First-principles data

paraelectric lithium niobate, at 5 GPa; DFT-PBE; atomic volume 10.5 Å³ per atom [experiment: LiNbO3 (R-3c) at ambient pressure: volume 10.29 Å³/atom (diffraction)]